1. CdI2-type palladium ditelluride, at 8 GPa: r2SCAN meta-GGA mean density of states in a window of roughly ±0.2 eV centred on E_F 0.427 states/eV per atom, mean carrier speed at the Fermi energy 7.558 10⁵ m/s, melting temperature 1234 K [measured: PdTe2 (P-3m1) at ambient pressure: melting point = 1025 K]
2. 4H-zinc sulfide [#186], ε_biax = +1.6% in the (0001) plane: DFT (PBEsol) E(ε) − E(0) 4.411 meV atom⁻¹, mean in-plane stress σ_∥ (positive = tensile) 2.413 GPa
3. AlLi2Tl [#225]: DFT (PBEsol) (remark: doubtful) mean carrier speed at the Fermi energy 12.08 10⁵ m/s
4. NiPdSi [#38]: DFT (PBEsol) mean density of states in a window of roughly ±0.2 eV centred on E_F 0.253 states/eV per atom
5. N6Ti3VW2 [#38]: TPSS mean density of states in a window of roughly ±0.4 eV centred on E_F 0.399 states/eV per atom
6. NiPtRu6 [#187]: DFT (PBEsol) mean density of states in a window of roughly ±0.2 eV centred on E_F 1.189 states/eV per atom
7. AlGa3N2Sb2 [#35]: PET-MAD-S 1.6 (machine-learned potential) lowest optical-branch frequency at the BZ center (negative for an imaginary mode) -231.9 cm^-1
8. CaNbO6Sc2 [#155]: SevenNet-l3i5 (machine-learned potential) (remark: without LO-TO splitting) maximum zone-center phonon frequency (no LO-TO splitting) 655 cm^-1
9. Br8Ge3Sn [#187]: r2SCAN+rVV10 (remark: doubtful: it includes the strain energy of another functional's geometry) E_f -0.68 eV atom⁻¹
10. CdS4Zn3 [#215]: Stillinger-Weber (force field) Hill shear modulus 35.67 GPa, VRH-averaged elastic modulus E 93.93 GPa, single-crystal elastic constant C11 123.1 GPa, single-crystal elastic constant C12 66.64 GPa, single-crystal elastic constant C44 41.71 GPa
11. Fe2GaSb [#4]: DFT (PBE) volume per atom 14.7 Å3/atom
12. cobalt [#225], ISPIN = 1: SCAN mean density of states in a window of roughly ±0.4 eV centred on E_F 1.883 states/eV per atom, E − E(FM start) 505.9 meV per Co atom
13. Nb3S6Se2Sn, sheet, +1.5% in-plane biaxial strain: DFT (PBEsol) (remark: doubtful) mean density of states in a window of roughly ±0.2 eV centred on E_F 0.410 states/eV per atom
14. WTi3O8 [Cm], -0.8% biaxial strain in the (001) plane: DFT-LDA distance from oxygen to the furthest atom in its first coordination sphere 2.109 Å, strain component in the direction normal to (001) 0.540 %
15. As2Mn2Sr [#164], ε_biax = +1.6% in the (0001) plane: BLYP net magnetic moment μ 0.00 μ_B/atom
16. WCoGe [P3112]: DFT-LDA E_f 0.09 eV atom⁻¹
17. MgSb2Si [#123]: DFT (PBE) mean density of states in a window of roughly ±0.2 eV centred on E_F 0.490 states/eV per atom
18. Mg2PbPt [#194], at 0.5 GPa: WC volume per atom 20.7 Å3/atom
19. Mo4V [#69]: DFT (PBEsol) mean density of states in a window of roughly ±0.2 eV centred on E_F 0.554 states/eV per atom
20. AsNbSi [#129]: DFT (PBEsol) volume per atom 15.8 Å3/atom [measured: volume = 16.04 Å³/atom (diffraction)]
21. AlB2-type niobium diboride [#191], -2% [0001] uniaxial strain: DFT-LDA calculated bandgap energy 0.00 eV [measured: unstrained NbB2 (P6/mmm): band gap = 0 eV (a metal, no gap)]
22. O5SSr2 [#12]: SCAN (remark: doubtful) direction-averaged hole mass m_h (harmonic mean) 2.203 m_e
23. PbSe2Ta [#187]: DFT (PBE) mean density of states in a window of roughly ±0.2 eV centred on E_F 0.405 states/eV per atom, mean carrier speed at the Fermi energy 5.203 10⁵ m/s
24. Hf2O8SnZr [#121]: GLLB-SC calculated bandgap energy 6.58 eV